DFT results

Ag2TeO3 [Pma2]
functional: PBE+D3(BJ)
mh* (harmonic average over directions): 1.623 m₀
frequency of the highest optical mode at Γ in the computed cell: 610.7 cm^-1

GaAlO3 [Cm], uniaxially strained by +3% along [001], zero transverse strain
functional: HSE06@PBE
calculated direct band gap: 4.906 eV
experimental value: GaAlO3 (alloy, R-3c): band gap = 6.45 eV (film, XPS energy-loss onset)

PbCdSeTe [R3m], -0.8% uniaxial strain along [0001]
functional: r2SCAN
strain-induced change in total energy: 0.269 meV per atom
applied uniaxial stress (σ > 0 for tension): -0.373 GPa

Hf3Pt2Si3 [Cmcm]
functional: SevenNet-0 (machine-learned potential)
G_VRH: 36.07 GPa
VRH-averaged elastic modulus E: 100.8 GPa
isotropic Poisson ratio (VRH): 0.397
speed of sound (longitudinal, polycrystalline): 4.130 km/s
transverse acoustic velocity vT in polycrystalline form: 1.707 km/s
Debye temperature (elastic): 223.9 K